3C-SiC (F-43m, No. 216), under 3 GPa by HSE06@PBE -> calculated direct band gap 5.789 eV; vs experiment: SiC (cubic, F-43m) at ambient pressure: smallest direct gap 6.0 eV (300 K)
cubic Li₃Sb, biaxial ε_∥ = -0.8%, (001) plane by r²SCAN -> calculated direct band gap 3.167 eV; vs experiment: Li3Sb (Fm-3m): smallest direct gap 3.1 eV (film, optical)